Calculated properties

Q: What does r2SCAN give for Hf3Ru4Al (space group R-3m, rhombohedral)?
A: The lattice constant a is 4.493 Å and the lattice constant c is 21.95 Å.

Q: What does PBEsol give for Mn5Al (space group Cmmm, orthorhombic)?
A: The density of states within about 0.4 eV of the Fermi level is 1.167 states/eV per atom, the spin polarisation near the Fermi level is 41.24 % and the largest spin moment on one atom is 2.507 μB.

Task: estimate the BEEF-vdW result for hafnium-site zirconium (Zr_Hf) in HfMnAu4 (space group P4/mmm, tetragonal) (1 out of 4).
Answer: density of states within about 0.4 eV of the Fermi level 0.445 states/eV per atom, spin polarisation near the Fermi level 8.83 %, net spin moment of the cell 15.83 μB and largest spin moment on one atom 4.009 μB

Q: What does r2SCAN give for palladium-site platinum (Pt_Pd) (next to 2 Co, 5 Ni and 5 Pd) in Co2Pd3Ni3 (space group Cm, monoclinic) (1 out of 9)?
A: The substitution energy is -0.31 eV.

Task: estimate the r2SCAN+D3(BJ) result for a 2D form of HfTi2Se6 (space group P-31m, trigonal) (1-layer-thick film).
Answer: cleavage energy 0.39 J/m2

Task: estimate the mBEEF result for Rb2MgMnF6 (space group Fm-3m).
Answer: largest spin moment on one atom 4.649 μB

Task: estimate the PBEsol result for a neutral barium vacancy (V_Ba) in BaHfAs2 (space group P6_3/mmc, hexagonal) (calculated in a cell of 32 atoms).
Answer: density of states within about 0.4 eV of the Fermi level 0.278 states/eV per atom

Task: estimate the HSE06 result for a LaNiCuSi2(100) slab (space group P4/nmm, tetragonal) (6.1 Å thick film).
Answer: density of states within about 0.2 eV of the Fermi level 0.461 states/eV per atom

Task: estimate the PET-MAD-S 1.6 (machine-learned potential) result for a neutral gold vacancy (V_Au) in Mg4AuCu (space group I422, tetragonal) (48-atom supercell, referenced to the pure elements).
Answer: formation energy 2.03 eV

Q: What does PBEsol give for a (100) film of CaVO3 (about 8 Å thick, with Se for the outermost O)?
A: The work function is 4.77 eV.

Task: estimate the PBEsol result for a rhombohedral Ni3Se2(10-10) slab (space group R32, rhombohedral) (5.1 Å thick film).
Answer: density of states within about 0.2 eV of the Fermi level 0.921 states/eV per atom

Task: estimate the PBEsol result for Mg substituting for Al in NbRu2Al (space group Fm-3m) (1 in 8).
Answer: density of states within about 0.4 eV of the Fermi level 0.273 states/eV per atom

Q: What does r2SCAN+D3(BJ) give for As substituting for Se (site 1 of 4) in HfSeTe (space group P3m1) (1 in 16)?
A: The lattice constant a is 3.854 Å, the lattice constant c is 25.77 Å, the mean distance from the doped site to its 3 nearest neighbours is 2.652 Å and the change in volume per atom is -1.194 %.

As measured, undoped SrTiO3 (perovskite, I4/mcm) has a band gap of 3.26 eV (single crystal, 3 K, optical absorption).
Q: What does r2SCAN+rVV10 give for strontium-site vanadium in tetragonal SrTiO3 (1 out of 8)?
A: The computed widest gap near the Fermi level is 1.458 eV and the computed gap between filled and empty levels is 0.161 eV.

Task: estimate the MACE-MPA-0 (machine-learned potential) result for SrPd2AsP3 (space group Imm2).
Answer: highest zone-centre vibration of the computed cell 405.7 cm⁻¹

Q: What does r2SCAN give for YLuCl2F4 (space group I4/mmm)?
A: The volume is 24.2 Å³/atom.

Task: estimate the PET-OMat-S (machine-learned potential) result for arsenic-site antimony (Sb_As) in a sheet of AsP (1 out of 16).
Answer: substitution energy 0.18 eV

Q: What does r2SCAN give for a Ti4AlC2S(11-20) slab (space group P-6m2, hexagonal) (7.8 Å thick film)?
A: The mean distance to the nearest neighbour is 2.184 Å, the distance between the film's outermost nuclei is 7.196 Å and the shortest distance between two atoms is 2.012 Å.

Task: estimate the HSE03 result for an Au2Al(110) slab (space group Fm-3m, cubic) (17.0 Å thick film) (remark: doubtful).
Answer: work function 4.57 eV

Q: What does WC give for Cu3AsS4 (space group Fmm2, orthorhombic)?
A: The density of states within about 0.4 eV of the Fermi level is 0.209 states/eV per atom.

Task: estimate the LDA result for L21 VRu2Ga.
Answer: density of states within about 0.2 eV of the Fermi level 0.233 states/eV per atom and mean Fermi velocity 3.934 10⁵ m/s

Task: estimate the HSE03 result for the (100) surface of Ga3NPSb (space group Imm2) (3.7 Å film).
Answer: work function 4.30 eV

Q: What does r2SCAN+D3(BJ)-ATM give for bromine-site sulfur (S_Br) in Rb2SeBr4 (space group I4/mmm, tetragonal) (1 out of 16)?
A: The substitution energy is 1.33 eV.

Q: What does r2SCAN give for tin-site antimony (Sb_Sn) in ordered Rh2ZnSn0.5Si0.5 (space group P4/mmm, tetragonal) (1 out of 4)?
A: The lattice constant a is 4.122 Å, the lattice constant c is 6.548 Å, the mean distance from the doped site to its 14 nearest neighbours is 2.861 Å and the change in volume per atom is 0.106 %.

Q: What does HISS give for an AgCuAu2Sn2(110) slab (space group Cmme, orthorhombic) (10.6 Å thick film)?
A: The work function is 4.42 eV.

Q: What does PBEsol give for the neutral hydrogen interstitial (H_i) in Zr2TiN (space group Immm, orthorhombic) (36-atom supercell, referenced to the pure elements)?
A: The formation energy is -0.89 eV.

Q: What does HSE06 give for a neutral calcium vacancy (V_Ca) (18-fold site) in CaPt5Sb (space group P-1, triclinic) (calculated in a cell of 42 atoms)?
A: The density of states within about 0.4 eV of the Fermi level is 0.482 states/eV per atom.

Q: What does PBEsol give for the (010) surface of Zr6IrCu5 (space group Cmmm) (13.6 Å film)?
A: The computed band gap is 0.00 eV.

Task: estimate the PET-MAD-S 1.6 (machine-learned potential) result for tin-site indium (In_Sn) in TiSnS4 (space group Pnc2, orthorhombic) (1 out of 4).
Answer: substitution energy -0.24 eV

Q: What does HSE06 give for a Sr6MgAg(100) slab (space group I4/mmm, tetragonal) (8.6 Å thick film) (remark: doubtful: it includes the strain energy of another functional's geometry)?
A: The surface energy is 0.37 J/m2.

Q: What does PET-OMAD-S (machine-learned potential) give for Ti3SiC (space group Pnma, orthorhombic)?
A: The formation energy is -0.89 eV/atom.

Q: What does r2SCAN give for sulfur-site phosphorus (P_S) (site 4 of 5) in MgZn5S5Se (space group R3m, rhombohedral) (1 out of 20) (remark: doubtful: the moment doesn't fit the electron count, so bands are partly filled on this k-mesh)?
A: The net spin moment of the cell is 0.780 μB and the largest spin moment on one atom is 0.344 μB.